Compound, Symmetry, measured, Functional, Remark, Formation energy from the elements [eV atom⁻¹]
La2Sb, P4/nmm, "La2Sb (I4/mmm): formation enthalpy = -293.8 kJ/mol (300 K, direct-reaction isoperibol calorimetry)", r2SCAN-L, doubtful: it includes the strain energy of another functional's geometry, -0.99